| formula | space group | case | method | remark | calculated band gap [eV] | experiment |
|---|---|---|---|---|---|---|
| LaPd2Sb2 (lanthanum palladium antimonide) | P4/nmm, no. 129 | - | r2SCAN+rVV10 | - | 0.00 | band gap 0 eV (CaBe2Ge2 type, a metal, no gap) |
| La3ScO6 (lanthanum scandium oxide) | R-3, no. 148 | - | DD-r2SCANH with spin-orbit coupling | - | 6.55 | - |
| AgCuAl2Te4 (silver copper aluminum telluride) | I-4, no. 82 | - | DFT (r2SCAN) | - | 1.56 | - |
| hexagonal WSi2 | P6_222, no. 180 | - | DFT (r2SCAN) | - | 0.13 | WSi2 (hexagonal, P6222): band gap 0.4 eV (film, from temperature dependence of resistivity, resistivity versus temperature) |
| Ag2 S1 Sn1 Te2 | Cc, no. 9 | - | DFT (r2SCAN) | - | 0.25 | - |
| S1 Se1 Zn2 | P-4m2, no. 115 | - | DD-r2SCANH with spin-orbit coupling | - | 3.14 | - |
| CaSnO3 | Pnma | start: r²SCAN | GW (G0W0@r2SCAN) | - | 4.77 | band gap 4.4 eV (orthorhombic perovskite) |
| Ge1 Se4 Zn2 | I-4, no. 82 | - | hybrid DFT (HSE06) | - | 2.04 | - |
| Cd1 P1 Sb1 | C2, no. 5 | - | r2SCAN+rVV10 | - | 0.49 | - |
| Cd1 Mg1 P4 Si2 | I-4, no. 82 | - | hybrid DFT (HSE06) | - | 2.11 | - |
| Ag2HgGeSeS3 | Cm | - | hybrid DFT (HSE06) | - | 1.06 | - |
| MgZn3O4 (magnesium zinc oxide) | Cm, no. 8 | - | DFT (r2SCAN) | - | 1.82 | Mg0.25Zn0.75O (alloy, wurtzite, P63mc): band gap 3.8 eV (film, 300 K, optical absorption) |
| SrCaSi (strontium calcium silicide) | Pnma, no. 62 | - | G0W0 with spin-orbit coupling | - | 1.00 | - |
| BaMg2Ga2N4 (barium magnesium gallium nitride) | Cm, no. 8 | - | hybrid DFT (HSE06) | - | 3.15 | - |
| rock-salt YSb | Fm-3m, no. 225 | - | hybrid DFT (HSE06) | - | 0.00 | - |
| rock-salt ZnO | Fm-3m, no. 225 | - | hybrid DFT (HSE06) | - | 2.72 | ZnO (P63mc): band gap 3.2 eV (bulk) |
| RbIrS2 (rubidium iridium sulfide) | R-3m, no. 166 | - | G0W0 with spin-orbit coupling | - | 2.18 | - |
| ZrTi2O6 (zirconium titanium oxide) | P1, no. 1 | - | HSE06 with spin-orbit coupling | - | 4.38 | - |
| Ge1 Mg2 N4 Si1 | Pc, no. 7 | - | hybrid DFT (HSE06) | - | 4.89 | - |
| SrNb2O4 (strontium niobium oxide) | Pbcm, no. 57 | - | hybrid DFT (HSE06) | - | 1.93 | - |
| Ge1 Ni1 O2 | P2_1/c, no. 14 | - | r2SCAN+U | - | 2.37 | - |
| KEr2CuSe4 (potassium erbium copper selenide) | Cmcm, no. 63 | - | hybrid DFT (HSE06) | 4f levels left out | 1.75 | - |
| K2TiO3 (potassium titanium oxide) | Cmcm, no. 63 | - | hybrid DFT (HSE06) | - | 5.28 | - |
| ZrSnI6 | P-31c | - | hybrid DFT (HSE06) | - | 2.12 | - |